* naquite (iron monosilicide): DFT-PBEsol (remark: without LO-TO splitting) ω_max(Γ) 482 cm^-1; vs measured: highest zone-centre phonon 436 cm⁻¹ (cubic B20, Raman scattering)
* AlB2-type zirconium diboride (space group P6/mmm): PET-OMAD-S (machine-learned potential) (remark: without LO-TO splitting) ω_max(Γ) 740 cm^-1
* alpha-tin, -2% uniaxial deformation along [111]: GFN1-xTB (tight binding) (remark: without LO-TO splitting) ω_max(Γ) 219 cm^-1; vs measured: Sn (alpha (diamond cubic), Fd-3m): highest zone-centre phonon 196.7 cm⁻¹ (film, 300 K, Raman mapping)
* YMg (space group Pm-3m), same cell size and shape as YZn: DFT (r2SCAN) (remark: without LO-TO splitting) ω_max(Γ) 289 cm^-1
* B2NAs (space group P-4m2), at 9 GPa: DFT-PBEsol (remark: without LO-TO splitting) ω_max(Γ) 864 cm^-1
* Li2AuGe (space group F-43m): PET-OMAD-S (machine-learned potential) (remark: without LO-TO splitting) ω_max(Γ) 385 cm^-1
* alpha′-Ag3In, under biaxial strain of -1.5% in the (001) plane: DFT-PBEsol (remark: without LO-TO splitting) ω_max(Γ) 160 cm^-1
* wurtzite cadmium selenide (space group P63mc), pressurized to 3 GPa: DFT-PBEsol (remark: without LO-TO splitting) ω_max(Γ) 201 cm^-1